DFT results

SrZn2P2 (#139) / HSE06 / calculated smallest direct gap: 1.361 eV / hole mass (harmonic mean over directions): 0.311 m_e [experiment: SrZn2P2 (P-3m1): smallest direct gap 1.89 eV (powder, diffuse reflectance)]
MnFe4Ni2Ga (#38) / PBEsol (remark: doubtful) / energy of mixing from MnFe6Ga and MnNi6Ga in the P-6m2 structure: 4.492 meV/atom / Poisson's ratio (Hill average): 0.302 / longitudinal speed of sound in a polycrystal: 5.859 km/s / transverse speed of sound in a polycrystal: 3.119 km/s / elastic Debye temperature: 466.3 K